PBE run on NPSr2Tl2 [Pmmm, no. 47], external pressure of 1 GPa finished: average volume per atom = 29 Å3/atom
GFN1-xTB (tight binding) run on rock-salt GaN [Fm-3m] finished: E − EWZ = 383.9 meV atom⁻¹
HSE06@PBE run on ordered Rb0.5K0.5MgF3 [P4/mmm, no. 123], -2.4% (001) biaxial strain, out-of-plane dimension fixed finished: theoretical electronic band gap = 10.0 eV
r²SCAN run on wurtzite Si0.5Ge0.5 [P6_3mc, no. 186], wurtzite-type initial configuration (remark: doubtful: it includes the strain energy of another functional's geometry) finished: formation enthalpy = 0.0 eV per atom
GFN1-xTB (tight binding) run on ordered Ge0.1Si0.9 [R3m, no. 160] finished: lowest zone-center optical phonon frequency (negative if imaginary) = 60.67 cm-1
PBEsol run on ordered Sc0.25In0.5Ga0.25N [Cm, no. 8], (001)-plane biaxial strain: -1% finished: E(ε) − E(0) = 2.106 meV atom⁻¹, half-trace of the in-plane stress tensor (compression negative) = -2.299 GPa
PET-OMAD-S (machine-learned potential) run on TiNb2N3 [P4/mmm], +3.38% shear strain between [110] and [001] finished: E(ε) − E(0) = 3.887 meV atom⁻¹, τ = 3.439 GPa
SCAN run on ordered Ga0.5Al0.5N [P4/mmm, no. 123], (001)-plane biaxial strain: -1.6% finished: average volume per atom = 9 Å3/atom
PET-MAD-S 1.6 (machine-learned potential) run on Zn2Sc3AlO8 [R-3m], -1% biaxial strain in the (0001) plane finished: average volume per atom = 11 Å3/atom
HSE06@PBE run on AlAs5Ga6P2 [Cm, no. 8] (remark: doubtful: the k-mesh, or the interpolation on it, may be too coarse) finished: theoretical electronic band gap = 1.5 eV
revPBE run on Sr2ScNbO6 [I4/m] (remark: doubtful) finished: conduction-band effective mass = 0.80 m0
PBEsol run on sphalerite zinc monoselenide, (001)-plane biaxial strain: -1.5% (remark: without LO-TO splitting) finished: highest phonon wavenumber at q = 0 (without LO–TO splitting) = 217 cm-1 [experiment: unstrained ZnSe (zinc blende, F-43m): highest zone-centre phonon 205 cm⁻¹ (powder, 300 K, Raman scattering)]
PET-MAD-S 1.6+D3(BJ) (machine-learned potential) run on cubic BaTiO3 [Pm-3m] finished: average volume per atom = 13 Å3/atom [experiment: volume 12.89 Å³/atom (diffraction)]
r²SCAN run on zinc-blende ZnTe finished: average volume per atom = 28 Å3/atom [experiment: volume 28.22 Å³/atom (diffraction)]
PBE run on NiPt [R-3m], +4.5% shear strain between [0001] and [11-20] finished: net spin moment = 0.5 μB per atom [experiment: unstrained NiPt (disordered, Fm-3m): saturation moment per atom 0.25 μB (disordered, vibrating sample magnetometer)]
GLLB-SC run on ordered In0.5Ga0.5N [P-4m2, no. 115] finished: theoretical smallest direct gap = 0.853 eV [experiment: In0.5Ga0.5N (alloy, wurtzite, P63mc): band gap 1.75 eV (film, 295 K, optical absorption)]